Computed values

In the lab, Sb2Te3 (R-3m) shows a band gap of 0.3 eV (tetradymite, 298 K). When rhombohedral Sb₂Te₃ (No. 166) is calculated with HSEsol, the calculated bandgap energy is 0.31 eV. We ran vdW-DF-cx on the (101) face of theta-Al₂Cu (7.5 Å thick film) and found that its electronic DOS in a window of about ±0.2 eV centered on the Fermi energy is 0.357 states/eV per atom. In experiments on SiO2 (P3121), the formation enthalpy is -910.9 kJ/mol, or -3.147 eV/atom (298 K, Kubaschewski thermochemical tables). We ran PBEsol on SiO2 (I41/amd) (remark: doubtful: it includes the strain energy of another functional's geometry) and found that its enthalpy of formation is -2.74 eV atom⁻¹. When Ba2AsSbO6 (P4/mmm) is calculated with PBEsol, the lattice constant a is 4.108 Å, the c is 8.275 Å, the density is 6.745 g/cm^3, the mean nearest-neighbor separation is 2.196 Å and the mean As–neighbor distance (6 nearest neighbors) is 2.078 Å. We ran PBE on neutral K on the Rb site in rhombohedral H2 K1 Rb1 (R-3m) (28 atoms per supercell) and found that its average outward movement of the atoms coordinating the defect site is -0.074 Å and its largest atomic shift in the host crystal is 0.074 Å. When Al substituting for Si (site 2 of 2) in Ge3Si3N8 (C2) (1 in 6) is calculated with LAK, the net spin magnetization integrated over the cell is 1 μB and the largest single-site spin moment (m_max) is 0.102 μB. We ran PBEsol+D3(BJ) on InCu3O2 (R-3m) and found that its electronic DOS in a window of about ±0.2 eV centered on the Fermi energy is 0.076 states/eV per atom. We ran PBEsol on CdMnS2 (R3m) and found that its largest single-site spin moment (m_max) is 4.184 μB. When the (0001) face of β-Ge₃N₄ (4.6 Å thick film) is calculated with PBEsol, the γ_surf is 2.23 J m⁻². We ran PBE+D3(BJ) on I substituting for Se in MgAl2S2Se2 (R-3m) (under -2.4% of biaxial strain in the (0001) plane (on the ordered crystal's own axes), 12.5% I) and found that its lattice constant a is 3.694 Å, its c is 38.15 Å, its average distance from the dopant site to its 3 nearest neighbors is 2.807 Å and its change in average atomic volume is 0.898 %. We ran PBEsol on the point defect P_{Se} (site 2 of 2) in SnGe₄Se₂Te₃ (No. 8) (1 of 6 replaced) and found that its lattice constant a is 7.239 Å, its cell parameter along the b axis is 4.090 Å, its c is 16.89 Å, its average distance from the dopant site to its 6 nearest neighbors is 2.662 Å and its change in average atomic volume is -2.174 %. When the neutral point defect Cᵢ in MoSi₃C₄ (No. 156) (supercell size: 32 atoms) is calculated with GFN1-xTB (tight binding), the electronic DOS in a window of about ±0.4 eV centered on the Fermi energy is 0.311 states/eV per atom. When orthorhombic NiGe (Pnma) is calculated with PBEsol (remark: doubtful: it includes the strain energy of another functional's geometry), the enthalpy of formation is -0.37 eV atom⁻¹. We ran r²SCAN+D4 on a two-dimensional crystal of BiSbTe₃ (No. 160) (N = 3 layers) (remark: doubtful) and found that its electron affinity χ is 4.40 eV. When ordered BaSe₀.₇₅S₁.₂₅ (No. 1) is calculated with r2SCAN, the calculated widest gap in the density of states around EF is 1.535 eV and the calculated ε(lowest unoccupied) − ε(highest occupied) is 1.535 eV. We ran HSE06@PBE on a two-dimensional crystal of ordered InSe₀.₅S₀.₅ (No. 160) (N = 3 layers) and found that its calculated bandgap energy is 1.54 eV.